Bi6O8ICl (I4/mmm) by MS1 (remark: doubtful: it includes the strain energy of another functional's geometry) => E<sub>form</sub> -1.14 eV atom⁻¹
PdF<sub>4</sub>, Co replacing Pd in a sheet, 1-in-4 replacement by r2SCAN+rVV10 => vacuum work function 9.44 eV
La<sub>5</sub>PSe<sub>4</sub> (I4/mmm), neutral P self-interstitial, 30-atom host supercell, chemical potentials taken from the elemental phases by GGA-PBEsol => formation enthalpy 1.49 eV
W<sub>2</sub>GeSi<sub>3</sub> (P2<sub>1</sub>/m), (1 0 0)-oriented surface, slab thickness = 9.1 Å by r²SCAN => electronic density of states near the Fermi level (within about 0.2 eV) 0.418 states/eV per atom
CaGeN (P4/nmm), neutral vacancy on the Ge sublattice, 24-site supercell by optB88-vdW => electronic density of states near the Fermi level (within about 0.4 eV) 0.201 states/eV per atom
K<sub>2</sub>Li<sub>2</sub>SnTe<sub>4</sub> (Fmm2), (1 1 0)-oriented surface, slab thickness = 8.6 Å by GGA-PBEsol => CBM depth below vacuum 4.11 eV
monoclinic MnGeO<sub>3</sub>, (0 0 1)-oriented surface, slab thickness = 5.2 Å by LDA (remark: not the ground state; doubtful: it includes the strain energy of another functional's geometry) => surface energy σ 1.30 J m-2
Co<sub>5</sub>NiAgCu (P2), neutral vacancy on the Ag sublattice, 32-site supercell by r²SCAN => average outward displacement of the defect's nearest neighbors -0.115 Å, largest displacement of a host atom 0.170 Å
FrCdI<sub>3</sub> (C2/m) by GGA-PBEsol => softest optical mode frequency at q = 0 (negative if unstable) 15.90 1/cm
IrNi<sub>3</sub>Cu<sub>2</sub> (P-3m1) by MACE-MPA-0 (machine-learned potential) => E<sub>form</sub> 0.04 eV atom⁻¹
LiSr<sub>4</sub>B<sub>3</sub>N<sub>6</sub> (Im-3m) by HSE => E<sub>form</sub> -1.16 eV atom⁻¹
La<sub>3</sub>W<sub>2</sub>N<sub>6</sub> (I4/mmm), (1 0 1)-oriented surface, slab thickness = 11.7 Å by GGA-PBEsol => electronic density of states near the Fermi level (within about 0.2 eV) 0.250 states/eV per atom
Ba2Si3O8 (P21/c), (001) surface, 13.9 Å film by HSEsol => calculated band gap E<sub>g</sub> 2.59 eV
CuAl<sub>2</sub>Se<sub>4</sub> (P-42m) by HSE => electronic density of states near the Fermi level (within about 0.4 eV) 0.393 states/eV per atom
L10 FePt (P4/mmm) by rSCAN => electronic density of states near the Fermi level (within about 0.4 eV) 0.628 states/eV per atom, spin polarization around the Fermi energy -56.07 %, largest atomic spin magnetic moment 3.229 Bohr magnetons [measured: ordered moment 2.8 μB (for Fe, by neutron diffraction, on a bulk sample)]
Y<sub>2</sub>Mo<sub>2</sub>O<sub>7</sub> (I4<sub>1</sub>/amd) by GGA-PBEsol => electronic density of states near the Fermi level (within about 0.4 eV) 0.310 states/eV per atom, spin polarization around the Fermi energy 81.55 %, largest atomic spin magnetic moment 1.246 Bohr magnetons
AcOBr (P4/nmm), (101) surface, 11.1 Å film by r²SCAN => CBM depth below vacuum 0.79 eV
FrRuF<sub>6</sub> (R-3m), (11-20)-oriented surface, slab thickness = 4.1 Å by r2SCAN+D3(BJ) => magnetization M 0.38 μB/atom
Ca<sub>3</sub>RuFe<sub>2</sub>O<sub>9</sub> (P-3m1) by HSE => electronic density of states near the Fermi level (within about 0.4 eV) 0.086 states/eV per atom, spin polarization around the Fermi energy 48.66 %, largest atomic spin magnetic moment 3.825 Bohr magnetons
Ir<sub>3</sub>Co<sub>5</sub> (I4/mmm), neutral vacancy on the Co sublattice (next to 6 Co and 6 Ir), Ir-rich limit, 32-atom supercell by r²SCAN => formation enthalpy 1.83 eV
CrMnIrSi (F-43m), Ni replacing Si, 1-in-8 replacement by r²SCAN => electronic density of states near the Fermi level (within about 0.4 eV) 0.355 states/eV per atom, spin polarization around the Fermi energy 77.69 %, total spin moment m<sub>s</sub> of the cell 60 Bohr magnetons, largest atomic spin magnetic moment 3.892 Bohr magnetons
Mn<sub>3</sub>PtS<sub>8</sub> (R-3m) by SevenNet-l3i5 (machine-learned potential) (remark: doubtful: it includes the strain energy of another functional's geometry) => E<sub>form</sub> -0.48 eV atom⁻¹
Mg<sub>5</sub>SbZn<sub>3</sub>S<sub>9</sub> (P1), intermediate defect pair by HSE => calculated maximum bandgap in the neighbourhood of the Fermi energy 1.316 eV, calculated energy gap between occupied and unoccupied states 1.316 eV
KBaSb (F-43m), (1 1 0)-oriented surface, slab thickness = 17.3 Å by PET-MAD-S 1.6 (machine-learned potential) => surface energy σ 0.40 J m-2